hexagonal N2 Se1 Zr2 (P6₃/mmc) by PBEsol -> formation enthalpy -1.7 eV/atom
monoclinic Al2 Ge2 O7 (C2/c) by TPSS (remark: doubtful: it includes the strain energy of another functional's geometry) -> formation enthalpy -2.3 eV/atom
triclinic Al1 C4 Cs2 Ga1 O12 (P-1) by HSE06 -> formation enthalpy -1.9 eV/atom
triclinic I4 O3 S1 Zr2 (P1) by LDA (remark: doubtful: it includes the strain energy of another functional's geometry) -> formation enthalpy -1.7 eV/atom
orthorhombic Al1 Cu1 Ni2 (Pmmm) by PET-OMat-S (machine-learned potential) -> formation enthalpy -0.4 eV/atom [experiment: Al1 Cu1 Ni2 (alloy, Pm-3m): formation enthalpy -155.6 kJ/mol, or -0.4032 eV/atom (high-temperature direct reaction calorimetry)]
trigonal In2 Te1 (P-3m1) by r2SCAN+SOC -> formation enthalpy -0.3 eV/atom [experiment: In2 Te1 (phase not stated): formation enthalpy -19 kcal/mol (298 K)]
triclinic B7 Ga1 In2 N10 (P1) by PET-OMat-S (machine-learned potential) -> formation enthalpy -0.5 eV/atom
tetragonal Ir4 Nb3 Zn1 (P4/mmm) by SOGGA (remark: doubtful: it includes the strain energy of another functional's geometry) -> formation enthalpy -0.5 eV/atom
tetragonal Al4 Nb1 Ta1 Ti2 (I4/mmm) by HSE06 (remark: doubtful: it includes the strain energy of another functional's geometry) -> formation enthalpy -0.4 eV/atom
Sr4TaSbN2O6 (Amm2) by LDA (remark: doubtful: it includes the strain energy of another functional's geometry) -> formation enthalpy -2.7 eV/atom
CuIn3 (P21/m) by PET-MAD-S 1.6 (machine-learned potential) (remark: doubtful) -> formation enthalpy 0.0 eV/atom
orthorhombic Al3 Pt3 Ti2 (Pmmn) by r2SCAN+D3(BJ) -> formation enthalpy -0.8 eV/atom